Simulation summary

sodium lithium manganese oxide (NaLiMn2O4) (#25)
functional: GGA-PBE
largest spin moment on one atom: 3.609 μB

intermetallic RuCu2Co2 (#139)
functional: r2SCAN+rVV10
density of states within about 0.2 eV of the Fermi level: 0.776 states/eV per atom
spin polarisation near the Fermi level: -32.27 %
largest spin moment on one atom: 1.809 μB

GeBi2Se2Te2 (#119)
functional: PET-MAD-S 1.6 (machine-learned potential)
energy of formation: -0.1 eV per atom

manganese zinc chromium oxide (MnZnCr4O8) (#119)
functional: PBE+U
volume: 11 Å³ per atom

intermetallic La2Zn17 (#166)
functional: GGA-PBEsol
remark: doubtful: it includes the strain energy of another functional's geometry
energy of formation: -0.3 eV per atom
experiment: formation enthalpy -473 kJ/mol (give or take 0.036, at 298 K, by solution calorimetry in tin)

InGa7Te3Se5 (#156), shear strain of +2.25% between the [11-20] and [0001] directions
functional: PBE+D3(BJ)
remark: doubtful: the gap is so narrow that the bands may be inverted
hole mass (harmonic mean over directions): 0.107 m_e

Sc2GaAlO6 (Cm), +1.5% uniaxial strain along [100], other dimensions held
functional: GGA-PBEsol
remark: doubtful
hole mass (harmonic mean over directions): 2.140 m_e

TiRuIrAl (P4mm), +1% uniaxial strain along [110]
functional: GGA-PBEsol
remark: without LO-TO splitting
top optical phonon: 408 cm⁻¹

Ba2YTaO6 (barium yttrium tantalate) (#123)
functional: MACE-MPA-0+D3(BJ) (machine-learned potential)
bulk modulus: 137 GPa
experiment: Ba2YTaO6 (Fm-3m): bulk modulus 157 GPa (powder, synchrotron X-ray diffraction in a diamond anvil cell)

c-silicon
functional: GW (G0W0 from PBE)
theoretical smallest direct gap: 3.190 eV
experiment: smallest direct gap 3.35 eV (298 K, unstrained, E0' transition at zone centre)

In2CO (#166), -0.8% uniaxial deformation along [0001]
functional: GGA-PBE
mean transverse strain: 0.172 %

SrTiO3 (STO) (#160)
functional: GGA-PBEsol
volume: 12 Å³ per atom
experiment: SrTiO3 (Pm-3m): volume 11.91 Å³/atom (diffraction)

Al4NPAs2 (#8), (001) biaxial strain, ε = +3%
functional: r²SCAN
longest distance from P to its first shell of neighbours: 2.459 Å
strain normal to the (001) plane: -2.257 %

YScBN3 (#44)
functional: GGA-PBEsol
lowest optical phonon at the zone centre (negative if imaginary): -730.6 cm⁻¹

ZnSnO3 (zinc metastannate) (#12), +1.2% uniaxial deformation along [010]
functional: r²SCAN
energy relative to the unstrained cell: 1.273 meV/atom
uniaxial stress, positive in tension: 2.783 GPa

Hg4As2S (#123)
functional: PET-OMat-S (machine-learned potential)
remark: without LO-TO splitting
top optical phonon: 206 cm⁻¹

lithium tantalum niobium sulfide (Li2TaNbS6) (#146), (0001) biaxial strain, ε = -2%
functional: PET-MAD-S 1.6 (machine-learned potential)
volume: 19 Å³ per atom

rock-salt lithium chloride
functional: GGA-PBE
remark: without LO-TO splitting
top optical phonon: 168 cm⁻¹
experiment: LiCl (Fm-3m): highest zone-centre phonon 201 cm⁻¹ (film, far-infrared transmission)

intermetallic YMnAl (#129)
functional: r²SCAN
net moment: 1.0 μB per atom

tungsten molybdenum boride (W3MoB8) (#156)
functional: MACE-MPA-0 (machine-learned potential)
volume: 9 Å³ per atom

thortveitite-type magnesium pyroarsenate, +1% uniaxial deformation along [100]
functional: GGA-PBE
energy relative to the unstrained cell: 0.277 meV/atom
uniaxial stress, positive in tension: 0.928 GPa

rubidium copper aluminum nitride (RbCuAlN2) (#115)
functional: GGA-PBE
energy of formation: -0.1 eV per atom

zirconium tantalum carbide (ZrTa4C5) (#166), (0001) biaxial strain, ε = -1.5%
functional: GGA-PBEsol
volume: 11 Å³ per atom

B3AsSb2 (I-4m2)
functional: MACE-MPA-0 (machine-learned potential)
lowest optical phonon at the zone centre (negative if imaginary): 102.0 cm⁻¹